When undoped As2S5 (amorphous) is measured, the optical gap is 2.2 eV (optical absorption edge). With AK13, we obtain for Se on the S site (site 2 of 3) in arsenic(V) sulfide (As2S5) in C2/c (doped with 5% selenium) a calculated widest band gap in the vicinity of the Fermi level of 1.811 eV and a calculated energy gap between occupied and unoccupied states of 1.811 eV.

Experimentally, Lu2Si2O7 (C2/m) has an optical gap of 7.15 eV (10 K, exciton peak in synchrotron VUV luminescence excitation). With r2SCAN+SOC, we obtain for lutetium pyrosilicate (Lu2Si2O7) in C2/m a calculated widest band gap in the vicinity of the Fermi level of 5.223 eV and a calculated energy gap between occupied and unoccupied states of 5.223 eV.